Calculated properties

Fe3RbTe3 in P2_1/m, No. 11 by r²SCAN -> volume 27 Å³ per atom
HgS in I41/acd by r²SCAN+rVV10 -> volume 23 Å³ per atom [observed: HgS (F-43m): volume 25.05 Å³/atom (diffraction)]
Ba3Bi2TeO9 in P-3c1 by r²SCAN -> volume 17 Å³ per atom [observed: volume 16.41 Å³/atom (diffraction)]
O5Si2Tl2 in Fm-3m, No. 225 by r²SCAN -> volume 21 Å³ per atom
O7Rb2Se2 in C2/c, No. 15 by r²SCAN -> volume 18 Å³ per atom
O4SnZr in P2/c, No. 13 by HSE06 -> volume 12 Å³ per atom
Au2O4PRb in I-42d, No. 122 by r²SCAN -> volume 30 Å³ per atom
GaHf2O8Ta in I-42m, No. 121 by r²SCAN -> volume 11 Å³ per atom